Computed values

Measurements on unstrained ZrO2 (monoclinic, P21/c) find a highest zone-centre phonon of 753 cm⁻¹ (powder, Raman spectroscopy).
Q: What does GGA-PBE give for rutile-type ZrO$_{2}$ (in the SnO$_{2}$ lattice) (remark: without LO-TO splitting)?
A: The top zone-centre optical mode is 790 cm-1.

Experiment gives unstrained AlSb (F-43m) a hole mass of 0.4 m_e (mean value).
Task: estimate the GGA-PBE result for AlSb [F-43m] (-1.2% biaxial strain in the (111) plane).
Answer: hole effective mass m$_{h}$* harmonically averaged over directions 0.174 mₑ, strain energy per atom 3.257 meV per atom and mean in-plane normal stress in the tension-positive convention -1.394 GPa

Q: What does GGA-PBEsol give for MnSe [R$\bar{3}$m, no. 166] (+0.75% isotropic strain within the (0001) plane)?
A: The maximum atom-resolved spin moment is 4.088 μ_B.

Q: What does WC give for CaSn$_{2}$ZnSe$_{4}$ [P4mm, no. 99] (at p = 1 GPa)?
A: The electronic density of states near the Fermi level (within about 0.2 eV) is 0.212 states/eV per atom.

Task: estimate the r2SCAN meta-GGA result for ordered InP$_{0.75}$As$_{0.25}$ [I$\bar{4}$2m, no. 121].
Answer: bulk modulus B$_{0}$ 66 GPa

Q: What does PET-OMat-S (machine-learned potential) give for KAlMo2O8 [P-3m1] (+1.2% biaxial strain in the (0001) plane)?
A: The average volume per atom is 17 Å^3/atom.

Task: estimate the r2SCAN meta-GGA result for a sheet of Ta$_{3}$CrSe$_{8}$ (remark: doubtful).
Answer: magnetic moment 0.1 μB per atom

Task: estimate the GGA-PBEsol result for MnFePt6 [P4/mmm] (-1.6% biaxial strain in the (100) plane).
Answer: unit-cell edge length c 7.612 Å, density ρ 18.69 g/cm³, ⟨d$_{NN}$⟩ 2.683 Å, distance from platinum to the closest atom in its first coordination shell 2.674 Å, maximum first-shell Pt–neighbour separation r$_{max}$ 2.752 Å and strain along the (100) plane normal 1.793 %

Task: estimate the r2SCAN meta-GGA result for Li7SbO6 [R3].
Answer: computed energy band gap 4.4 eV

Task: estimate the PBEsol+D3 result for MgCd2Zn3O6 [C222] (+1% biaxial strain in the (010) plane, other dimensions held).
Answer: electron effective mass m* 0.12 mₑ

Q: What does PET-OMat-S (machine-learned potential) give for ZrGe$_{4}$SiN$_{8}$ [C2/m, no. 12] (remark: without LO-TO splitting)?
A: The top zone-centre optical mode is 815 cm-1.

Task: estimate the revPBE result for Sr$_{2}$HfTiN$_{4}$ [C2/m, no. 12].
Answer: average volume per atom 14 Å^3/atom

Task: estimate the GGA-PBE result for CoPdNi$_{2}$ [Pmm2, no. 25] (-1.2% isotropic strain within the (010) plane).
Answer: magnetic moment 0.9 μB per atom

Q: What does GGA-PBEsol give for LuYAl2O6 [R32] (+1% biaxial strain in the (10-10) plane)?
A: The unit-cell edge length c is 12.68 Å.

Experimentally, SrHfO3 (Pnma) has a band gap of 6.1 eV (film, spectroscopic ellipsometry).
Q: What does r2SCAN meta-GGA give for SrHfO$_{3}$ [Pm$\bar{3}$m, no. 221] (in the SrTiO$_{3}$ lattice)?
A: The computed E$_{g}$^dir is 4.652 eV.

Q: What does DFT-LDA give for Ta2GaAl [Pmmm] (-2.25% biaxial strain in the (001) plane, other dimensions held)?
A: The electronic density of states near the Fermi level (within about 0.2 eV) is 0.388 states/eV per atom and the mean magnitude of the group velocity on the Fermi surface is 5.769 10⁵ m/s.